{"formula": "TiMn4Al intermetallic", "sg": "F-43m, cubic", "case": "-4.5% biaxial strain in the (111) plane", "xc": "vdW-DF-cx", "atomic volume [A^3/atom]": 11.4}
{"formula": "La2NiGa4Ge2 (lanthanum nickel gallium germanide)", "sg": "I4/mmm, tetragonal", "xc": "r2SCAN meta-GGA", "atomic volume [A^3/atom]": 20.5}
{"formula": "WMoRu5Ag", "sg": "Amm2", "case": "+1.6% biaxial strain in the (001) plane", "xc": "DFT (PBEsol)", "E_strained − E_unstrained [meV/atom]": 11.75, "half-trace of the in-plane stress tensor (compression negative) [GPa]": 8.399}
{"formula": "Sn2SeTe", "sg": "Cm, monoclinic", "case": "-0.5% uniaxial strain along [100]", "xc": "rev-vdW-DF2", "theoretical minimum direct band gap [eV]": 0.645}
{"formula": "Ta3Nb2Fe intermetallic", "sg": "Cmmm, orthorhombic", "case": "spins ferromagnetic", "xc": "r2SCAN+rVV10", "net magnetic moment μ [μB/atom]": 0.08}
{"formula": "Cr4AgHgSe8 (chromium silver mercury selenide)", "sg": "F-43m, cubic", "xc": "DFT (PBEsol)", "remark": "without LO-TO splitting", "maximum zone-center phonon frequency (no LO-TO splitting) [cm⁻¹]": 282}
{"formula": "Ag2GeS2Te", "sg": "Imm2", "xc": "DFT (PBEsol)", "atomic volume [A^3/atom]": 24.3}
{"formula": "Hg4SnTe4Se", "sg": "Cm", "xc": "DFT (PBEsol)", "remark": "doubtful: the gap is so narrow that the bands may be inverted", "me* [mₑ]": 0.12}
{"formula": "ZrNb3Fe intermetallic", "sg": "R3m, rhombohedral", "xc": "MS-PBEl", "N(E) within ~0.2 eV of EF [states/eV per atom]": 0.970}
{"formula": "scheelite-type ZnSrF4", "case": "+1.5% biaxial strain in the (100) plane", "xc": "CHGNet 0.3.0 (machine-learned potential)", "atomic volume [A^3/atom]": 15.2, "measured": "unstrained ZnSrF4 (I41/a): volume = 14.42 Å³/atom (diffraction)"}
{"formula": "Cs2CrBr6 (cesium chromium bromide)", "sg": "Fm-3m, cubic", "case": "+2% uniaxial strain along [110]", "xc": "PBEsol+DMFT", "theoretical energy gap [eV]": 0.00}
{"formula": "K4Ta3NbO12 (potassium tantalum niobium oxide)", "sg": "Im-3m, cubic", "case": "+1% biaxial strain in the (111) plane", "xc": "r2SCAN meta-GGA", "E_strained − E_unstrained [meV/atom]": 2.742, "half-trace of the in-plane stress tensor (compression negative) [GPa]": 3.684}
{"formula": "V2WFe intermetallic", "sg": "Fm-3m, cubic", "xc": "BLYP", "remark": "without LO-TO splitting", "maximum zone-center phonon frequency (no LO-TO splitting) [cm⁻¹]": 241}
{"formula": "YRu3Si2", "sg": "P6/mmm", "case": "+1% biaxial strain in the (10-10) plane", "xc": "DFT (PBEsol)", "E_strained − E_unstrained [meV/atom]": 3.142, "half-trace of the in-plane stress tensor (compression negative) [GPa]": 3.126}
{"formula": "FrK2Au3Sb2 (francium potassium gold antimonide)", "sg": "R-3m, rhombohedral", "xc": "r2SCAN meta-GGA", "atomic volume [A^3/atom]": 32.9}
{"formula": "hcp Cr", "sg": "P63/mmc", "xc": "DFT (PBEsol)", "atomic volume [A^3/atom]": 11.5, "measured": "Cr (Im-3m): volume = 11.99 Å³/atom (diffraction)"}
{"formula": "K4NiO4", "sg": "C2/m", "case": "no spin", "xc": "MS0", "theoretical energy gap [eV]": 0.00}
{"formula": "La2FeAlO6 (lanthanum iron aluminum oxide)", "sg": "C2/m, monoclinic", "xc": "DFT (PBEsol)", "remark": "doubtful", "hole effective mass mh* harmonically averaged over directions [mₑ]": 1.684}
{"formula": "scheelite-type VYO4", "sg": "I41/a, tetragonal", "case": "at 1.5 GPa", "xc": "r2SCAN0", "theoretical energy gap [eV]": 5.55, "measured": "VYO4 (I41/amd) at ambient pressure: optical gap = 4.0 eV (absorption edge, approximate)"}
{"formula": "Cr3Pd7 intermetallic", "sg": "C2/m, monoclinic", "case": "spins ferromagnetic", "xc": "DFT-LDA", "N(E) within ~0.4 eV of EF [states/eV per atom]": 1.204, "spin polarization around the Fermi energy [%]": 62.31, "maximum local spin moment [Bohr magnetons]": 3.200}
{"formula": "Ga2Si2Se7", "sg": "C2/m, monoclinic", "xc": "HSE06 hybrid DFT", "me* [mₑ]": 0.42}
{"formula": "FeIr2Al3 intermetallic", "sg": "P4/mmm, tetragonal", "xc": "MS0", "net magnetic moment μ [μB/atom]": 0.00}
{"formula": "Cs2Hg2Te3 (cesium mercury telluride)", "sg": "C2/m, monoclinic", "case": "+1.5% shear strain between [100] and [010]", "xc": "EV93", "theoretical minimum direct band gap [eV]": 0.553}
{"formula": "TbMnSb2 (terbium manganese antimonide)", "sg": "P4/nmm, tetragonal", "case": "+1.2% biaxial strain in the (001) plane", "xc": "DFT (PBEsol)", "cell length a [Å]": 4.298, "c-axis lattice parameter [Å]": 9.792, "crystal density [g/cm^3]": 8.397, "average distance from each atom to its closest neighbor [Å]": 2.889, "shortest bond length from Mn to its first coordination sphere [Å]": 2.668, "maximum first-shell Mn–neighbour separation r_max [Å]": 3.314}
{"formula": "Na3CaYSe4 (sodium calcium yttrium selenide)", "sg": "P-43m, cubic", "xc": "PET-OMat-S (machine-learned potential)", "longitudinal sound velocity vl (polycrystalline) [km/s]": 3.919, "S-wave velocity of the polycrystalline material [km/s]": 1.773, "Debye temperature ΘD from the average sound velocity [K]": 188.7}
{"formula": "LaTa2Ge2", "sg": "I4/mmm", "case": "+1.5% biaxial strain in the (100) plane", "xc": "DFT (PBEsol)", "N(E) within ~0.2 eV of EF [states/eV per atom]": 0.342, "E_strained − E_unstrained [meV/atom]": 3.534, "half-trace of the in-plane stress tensor (compression negative) [GPa]": 1.796}
{"formula": "FeBi2PbO6 (iron bismuth lead oxide)", "sg": "R3, rhombohedral", "case": "R3 order with 29% unlike pairs", "xc": "DFT (PBEsol)", "remark": "doubtful: the cells may be in different spin or electronic states, so their differences needn't come from the stated change", "relative energy taking the R3 atomic ordering with 100% unlike-species pairs as zero [meV/atom]": -18.28}
{"formula": "Ag6AsPS6", "sg": "R3", "xc": "PET-MAD-S 1.6 (machine-learned potential)", "atomic volume [A^3/atom]": 21.5}
{"formula": "Mo3S2Te4", "sg": "P3m1, trigonal", "case": "at 4.5 GPa", "xc": "r2SCAN+D3(BJ)", "cell length a [Å]": 3.342, "c-axis lattice parameter [Å]": 19.95, "crystal density [g/cm^3]": 7.422, "average distance from each atom to its closest neighbor [Å]": 2.598, "shortest bond length from Te to its first coordination sphere [Å]": 2.678, "maximum first-shell Te–neighbour separation r_max [Å]": 2.679}
{"formula": "K2ZrPoO6", "sg": "Fm-3m", "xc": "SCAN", "me* [mₑ]": 0.33}
{"formula": "RuSe4 (ruthenium selenide)", "sg": "C2/m, monoclinic", "case": "+1.5% biaxial strain in the (001) plane", "xc": "OFR2", "N(E) within ~0.2 eV of EF [states/eV per atom]": 0.305}
{"formula": "ZnMgSSe", "sg": "P2/m, monoclinic", "xc": "DFT (PBEsol)", "atomic volume [A^3/atom]": 17.9}